First-principles data

DFT-LDA run on orthorhombic PbVO2(SeO3)F (No. 61) finished: formation energy = -1.96 eV per atom
r²SCAN+rVV10 run on antifluorite Li2Se (Fm-3m) finished: formation energy = -1.42 eV per atom [expt.: formation enthalpy -401.8 kJ/mol]
rev-vdW-DF2 run on B2 PdAl finished: formation energy = -0.87 eV per atom [expt.: PdAl (phase not stated): formation enthalpy -180 kJ/mol]
optB86b-vdW run on monoclinic LiV3O8 (No. 11) finished: formation energy = -2.46 eV per atom
r²SCANh run on Tl-2212 (Tl2Ba2CaCu2O8) finished: formation energy = -1.70 eV per atom
AM05 run on C54 TiSi2 (Fddd) finished: formation energy = -0.71 eV per atom [expt.: formation enthalpy -42.9 kcal/mol (298 K)]
r²SCAN run on orthorhombic BiSeI (No. 62) finished: formation energy = -0.48 eV per atom [expt.: formation enthalpy -102.4 kJ/mol (powder, 298 K, EMF with an ionic-liquid electrolyte)]
LAK run on orthorhombic IrSe2 (No. 62) finished: formation energy = -0.39 eV per atom